CaMgNb2B8 in No. 71 by r2SCAN → theoretical bandgap energy 0.00 eV
Sr2HfO4 in Pbam by r2SCAN → theoretical bandgap energy 3.96 eV
Ti5Pt3 in No. 115 by HISS → theoretical bandgap energy 0.00 eV
ScGeSbSe4 in No. 160 by optB86b-vdW → theoretical bandgap energy 0.15 eV
InGaAlBP4 in I-4 by HSE06 → theoretical bandgap energy 1.82 eV
ordered Cd0.8Mg0.2Te in No. 119 by HSE06 (remark: doubtful: differences from other cells or methods may come from unequal k-meshes, smearings or other settings) → theoretical bandgap energy 1.81 eV
ErMnIr4 in No. 216, cell parameters taken from ErMnCo4 by HSE06 → theoretical bandgap energy 0.00 eV
Ca3Al4Cd2 in No. 189 by HISS → theoretical bandgap energy 0.00 eV
Sr2Au4ZnGaIn2 in No. 21 by PBEsol → theoretical bandgap energy 0.00 eV
orthorhombic cadmium orthostannate by HSE06 → theoretical bandgap energy 2.09 eV
BiSbO3 in No. 33 by PBE0-1/3 → theoretical bandgap energy 4.69 eV
K2CaSn2S4 in No. 12 by WC → theoretical bandgap energy 1.02 eV
ZrTaAg in No. 129 by TM → theoretical bandgap energy 0.00 eV
Ba3SrTa2O9 in No. 164 by PBEsol → theoretical bandgap energy 3.52 eV
KNa2LaI6 in No. 146, +0.5% (0001) biaxial strain by HSE06 → theoretical bandgap energy 4.57 eV
gamma-indium monoselenide, under an applied pressure of 4.5 GPa by HSE06+D3(BJ) (remark: doubtful: the k-points may have missed a band edge, or a crossing of bands) → theoretical bandgap energy 1.43 eV; vs observed: InSe (rhombohedral, R3m) at ambient pressure: band gap 1.32 eV (indirect)
Sb2S2Se in No. 166 by LDA (remark: doubtful: the gap is so narrow that the bands may be crossed or inverted) → theoretical bandgap energy 0.06 eV; vs observed: Sb2S2Se (alloy, Pnma): band gap 1.42 eV (film, optical transmission)
AlSiTe3 in No. 162 by rVV10 → theoretical bandgap energy 0.88 eV
VAu4 in No. 139, -3% (001) biaxial strain by HSE03 → theoretical bandgap energy 0.00 eV
Na2LiN9 in No. 12 by HISS → theoretical bandgap energy 5.73 eV
ordered In0.5Ga0.5N in No. 160, +2% biaxial strain parallel to (0001), zero out-of-plane strain by HSE06 → theoretical bandgap energy 1.12 eV; vs observed: In0.5Ga0.5N (alloy, wurtzite, P63mc): band gap 1.75 eV (film, 295 K, optical absorption)
YPdAl5 in No. 123, cell parameters taken from YNiAl5 by r2SCAN → theoretical bandgap energy 0.00 eV
KSbTe2 in P4mm by HSE06 → theoretical bandgap energy 0.45 eV
Zn4Sb2IBr in I-4, on the lattice of Zn4As2IBr by PBEsol → theoretical bandgap energy 1.18 eV
InBr in Cmcm, on the lattice of InI by LDA (VWN) → theoretical bandgap energy 1.70 eV; vs observed: unstrained InBr (Cmcm): band gap 2.13 eV (single crystal, 2 K, wavelength-modulated absorption)
Mg2ZnO3 in P-6m2, +2% biaxial strain in the (0001) plane, other dimensions held by M06 → theoretical bandgap energy 4.20 eV
HfSnPt2Se8 in No. 10, under uniaxial strain of -1.2% in the [100] direction by N12-SX → theoretical bandgap energy 1.02 eV
K2VI3F in No. 71 by LDA → theoretical bandgap energy 0.00 eV
Pt2AlGe in No. 26 by LDA → theoretical bandgap energy 0.00 eV
Mg2Co3In in No. 65, cell parameters taken from Mg2Rh3In by HSE06 → theoretical bandgap energy 0.00 eV
CaCuAl in No. 187 by LDA → theoretical bandgap energy 0.00 eV
Si3C in No. 164, uniaxial strain ∥ [11-20]: +3%, transverse dimensions constant by HSE06 → theoretical bandgap energy 0.00 eV